First-principles data

According to DFT-HSE06, Ba2H2Se (I4/mmm) (uniaxial [100] strain of -1.6%) has a me* of 0.47 mₑ. According to DFT-PBEsol, CoNiRuSi6 (Imm2) has a formation enthalpy of -0.48 eV/atom. According to PET-OMAD-S+D3(BJ) (machine-learned potential), AgAlGeS4 (I-4) (+2% [001] uniaxial strain, lateral dimensions fixed) has an E_strain of 1.768 meV atom⁻¹ and a σ (uniaxial, tension positive) of 1.347 GPa. According to DFT-r2SCAN, HfMo2N5Ti2 (R3m) has a mean atomic volume of 10.1 Å³/atom. At the DFT-r2SCAN level, GeSiTi (Fdd2) (uniaxial [100] strain of +1%) shows a mean atomic volume of 15.0 Å³/atom. According to DFT-r2SCAN, AsAu2Ca2Sb (P3m1) ((0001)-plane biaxial strain: +1%) has a perpendicular strain ε⊥ along the (0001) normal of -0.750 %. At the DFT-r2SCAN level, IrMo4Ti5 (P4/mmm) shows a density of 8.749 g/cm^3, an average distance from each atom to its closest neighbor of 2.713 Å, an a of 3.121 Å, a unit-cell edge length c of 15.88 Å and a mean distance d_avg of the 8 nearest atoms from the Ir site of 2.714 Å. At the HSE06+D3(BJ) level, C3Se2 (Cmce) (in the C3S2 lattice) shows a calculated bandgap of 1.78 eV. At the PET-OMAD-S (machine-learned potential) level, Tl5Br4I (C2/m) (-1.5% biaxial strain in the (001) plane) shows an E_strain of 1.007 meV atom⁻¹ and a mean in-plane normal stress in the tension-positive convention of -0.297 GPa. At the DFT-HSE06 level, thoreaulite (O6SnTa2) ((010)-plane biaxial strain: -1.5%) shows a longest O–neighbour distance in the first coordination sphere of 2.131 Å and a perpendicular strain ε⊥ along the (010) normal of 1.255 %. At the DFT-HSE06 level, Ag2AsF5O (Imm2) ((001)-plane biaxial strain: -2%) shows an a of 6.222 Å, a unit cell dimension b of 7.690 Å, a unit-cell edge length c of 6.619 Å, a density of 4.212 g/cm^3, an average distance from each atom to its closest neighbor of 1.849 Å and a shortest center-to-vertex distance in the F coordination polyhedron of 1.765 Å. In the lab, unstrained Ag2GeS3 (Cmc21) shows a smallest direct gap of 2.13 eV (powder, UV-vis diffuse reflectance). According to DFT (LDA), Ag2GeS3 (Cc) ((001)-plane biaxial strain: -1.5%) has a calculated Eg^dir of 0.322 eV. According to PET-OMAD-S (machine-learned potential), I6K2MgPb (Fm-3m) (remark: without LO-TO splitting) has a top zone-centre optical mode of 187 cm⁻¹. At the DD-r2SCANH level, C10H20MgO12 (P-1) (pressurized to 0.5 GPa) shows a calculated bandgap of 6.13 eV. According to PET-OMat-S (machine-learned potential), AsCdCs2H (P21/m) (remark: without LO-TO splitting) has a top zone-centre optical mode of 1092 cm⁻¹. At the SevenNet-l3i5 (machine-learned potential) level, Ca5O4Se (C2/m) shows a mean atomic volume of 17.3 Å³/atom.